DFT results

We ran PBE+D3(BJ) on CaCd2Sb2 in P-3m1 and found that its atomic volume is 28.1 Å³/atom. When it is measured, the volume is 28.44 Å³/atom (diffraction).